LaYO3 (P3m1, no. 156) by PBE0@PBE -> calculated direct gap Eg,dir 7.073 eV
GeS, sheet by HSE06@PBE -> calculated direct gap Eg,dir 2.000 eV
WMoS3Se, freestanding sheet by PBEsol -> calculated direct gap Eg,dir 1.804 eV
hexagonal ZnS by HSE06@PBE -> calculated direct gap Eg,dir 3.474 eV; vs measured: band gap 3.91 eV (2H, 2 K, gap at Gamma)
Ga3AlAs4 (Pm), +2% biaxial strain in the (001) plane by BLYP+D3 -> calculated direct gap Eg,dir 0.445 eV; vs measured: Ga0.75Al0.25As (alloy, F-43m): band gap 1.81 eV (film, 300 K, direct, reflectivity)
β-Si3N4 (P63/m), +1.5% biaxial strain in the (11-20) plane by PBE0@PBE -> calculated direct gap Eg,dir 6.532 eV; vs measured: unstrained Si3N4 (Fd-3m): band gap 5.05 eV
TiSiO4 (I-4, no. 82), fixed GeSiO4 cell by PBEsol -> calculated direct gap Eg,dir 4.633 eV
ZnO (F-43m, no. 216) by PBE -> calculated direct gap Eg,dir 0.641 eV; vs measured: band gap 3.27 eV (zinc blende)
BiSbS3, freestanding sheet, biaxial in-plane strain ε = -0.8% by r2SCAN -> calculated direct gap Eg,dir 1.472 eV
CdInAlO4 (Imma, no. 74), (001)-plane biaxial strain: +4.5% by WC -> calculated direct gap Eg,dir 1.081 eV
InGa3Al2N6 (Cm), +1% uniaxial strain along [100] by PBEsol -> calculated direct gap Eg,dir 1.687 eV
beta-GaS (P6_3/mmc, no. 194), -1.5% [1-100] uniaxial strain by PBEsol+D3(BJ) -> calculated direct gap Eg,dir 1.682 eV; vs measured: unstrained GaS (P63/mmc): smallest direct gap 2.8 eV (298 K, approximate one-photon absorption edge)
ScAuF4 (R-3m, no. 166) by LDA -> calculated direct gap Eg,dir 0.565 eV
CdZnPt2F12 (P-1, no. 2), (001)-plane biaxial strain: -1.5% by HSE06@PBE -> calculated direct gap Eg,dir 4.091 eV
Li2TaPO6 (P4/m, no. 83) by HSE06@PBE -> calculated direct gap Eg,dir 4.630 eV
In2GaN3 (P3m1, no. 156), (0001)-plane biaxial strain: -1.5% by r2SCAN -> calculated direct gap Eg,dir 0.330 eV